First-principles data

Calculations on MgCuAlTe<sub>3</sub> (Cm, monoclinic) with PBEsol (remark: without LO-TO splitting) yield a highest optical phonon frequency at Γ of 323 1/cm.
Calculations on FePtNi<sub>3</sub> (Cmcm, orthorhombic) with EAM (force field) yield a lowest optical-branch frequency at the BZ center (negative for an imaginary mode) of 90.78 1/cm.
With HSE06, we obtain for Mn<sub>3</sub>Co<sub>3</sub>Pt<sub>2</sub>Ni<sub>2</sub> (P4mm, tetragonal) (remark: doubtful: the cell isn't fully relaxed) a N(E) within ~0.2 eV of E<sub>F</sub> of 0.264 states/eV per atom, a spin polarization near the Fermi level of -11.11 % and a maximum site-projected spin moment of 4.190 μB.
With r2SCAN, we obtain for ZnSn<sub>2</sub>O<sub>5</sub> (C2/c, monoclinic) a mean distance between the Sn site and its first-shell neighbors of 2.016 Å.
With HSE06+D3, we obtain for SeO<sub>2</sub> (selenium dioxide) (Pmc2<sub>1</sub>, orthorhombic) a volume per atom of 14.8 A^3/atom. Measurements on SeO2 (P42/mbc) find a volume of 14.65 Å³/atom (173 K, diffraction).
Calculations on PbSi8C (R3m) with PBEsol yield a Voigt–Reuss–Hill shear modulus of 34.51 GPa, a Young's modulus (Voigt–Reuss–Hill average) of 91.02 GPa, a c<sub>11</sub> of 125.3 GPa, a c<sub>12</sub> of 46.38 GPa, a c<sub>13</sub> of 63.02 GPa and a c<sub>33</sub> of 172.9 GPa.
With r2SCAN, we obtain for EuGe2-type barium disilicide ((11-20) biaxial strain, ε = +0.75%) a calculated band-gap energy of 0.00 eV. In the lab, unstrained BaSi2 (orthorhombic BaSi2 type, Pnma) shows a band gap of 1.3 eV (300 K, indirect).
With HSE06, we obtain for Sn2TaZrO6 (R3m) a N(E) within ~0.2 eV of E<sub>F</sub> of 0.407 states/eV per atom.
With HSE06, we obtain for TaSn2PtS8 (P2/m) (+1% biaxial strain in the (001) plane) (remark: doubtful: the average over energy may be far from the value at the Fermi level itself, and can even change the other way) a N(E) within ~0.4 eV of E<sub>F</sub> of 0.173 states/eV per atom.
Calculations on Li2PbSn (F-43m) with MS0 yield a formation energy per atom of -0.23 eV/atom.
Calculations on Fe<sub>3</sub>AlInSi<sub>3</sub> (P-1, triclinic) ((001) biaxial strain, ε = +1%) with r2SCAN yield a volume per atom of 13.0 A^3/atom.
Calculations on ordered Hf<sub>2</sub>In<sub>0.5</sub>Ga<sub>0.5</sub>C (R-3m, rhombohedral) with PBEsol yield a N(E) within ~0.2 eV of E<sub>F</sub> of 0.262 states/eV per atom.